Calculated properties

MnRhSb (space group F-43m) / DFT-r2SCAN / lattice constant a 6.101 Å; vs measured: a = 6.152 Å (C1_b half-Heusler, 298 K)
silver potassium carbonate (KAgCO$_{3}$) (space group Ibca, orthorhombic) / DFT-HSE06 / lattice constant a 5.844 Å / cell length b 6.091 Å / cell length c 20.46 Å; vs measured: a = 5.775, b = 5.944, c = 20.389 Å (293 K, diffraction, on the paper's own axes)